First-principles data

Compound & Symmetry & Case & experimental value & Method & Remark & Result \\
\hline
NaRuWO6 & #11 & - & - & r2SCAN+rVV10 & - & theoretical direct gap E_g^dir 0.63 eV \\
Li2Cu2O3 & C2/m & - & - & DFT (r2SCAN) & - & site magnetic moment (max.) 0.58 Bohr magnetons; magnetization 0.00 T; energy advantage of parallel spin alignment over the best alternative arrangement -125 meV per magnetic atom \\
NaVO2 & #166 & - & - & r2SCAN+rVV10 & - & atomic volume 10.2 Å^3/atom \\
CuAu3S2 & R-3m & - & - & DFT (r2SCAN) & the crystal is unstable & energy release (−ΔE) on reactive uptake of O2 3.47 eV per molecule \\
VTc2Si & #225 & - & - & DFT (r2SCAN) & - & atomic volume 13.2 Å^3/atom \\
HfZrIr6 & #123 & - & - & DFT (r2SCAN) & - & density 19.19 g/cm3; energy above the convex hull of competing phases 1 meV per atom; atomization energy per atom 7.67 eV/atom; total density of states (TDOS) at E_F 0.66 per eV per atom \\
BaSr2SiO5 & #140 & - & - & DFT (r2SCAN) & - & density 5.22 g/cm3; energy above the convex hull of competing phases 5 meV per atom; atomization energy per atom 5.94 eV/atom \\
Cs2FeAuF6 & #225 & - & - & r2SCAN+U & - & density 5.95 g/cm3; energy above the convex hull of competing phases 125 meV per atom \\
B-Nb2O5 & - & - & volume = 11.91 Å³/atom (diffraction) & hybrid DFT (HSE06) & - & atomic volume 12.0 Å^3/atom \\
BaEr2Se4 & Pnma & - & density = 6.58 g/cm³ (CaFe2O4 type, X-ray) & HSEsol & - & density 6.80 g/cm3; energy above the convex hull of competing phases -63 meV per atom \\
Tl3Mn2As2F13 & C2/m & - & - & r2SCAN+U & - & density 5.81 g/cm3; energy above the convex hull of competing phases 25 meV per atom \\
α-LiNH2 & #82 & - & - & DFT-PBE & - & net magnetization 0.00 μ_B/atom \\
(PCl4)(Cl2)(BrCl2) & #1 & - & - & r2SCAN+D4 & - & density 2.06 g/cm3; energy above the convex hull of competing phases 9 meV per atom \\
LaNi2Ge2 & #139 & NM calculation & - & DFT (r2SCAN) & - & density 7.69 g/cm3; atomization energy per atom 4.90 eV/atom; total density of states (TDOS) at E_F 0.80 per eV per atom \\
Ca2MgP2 & #36 & - & - & hybrid DFT (HSE06) & - & theoretical direct gap E_g^dir 2.39 eV; density 2.34 g/cm3; energy above the convex hull of competing phases -10 meV per atom \\
Sr3Os2O9 & #166 & - & - & DFT (r2SCAN) & - & atomic volume 12.6 Å^3/atom \\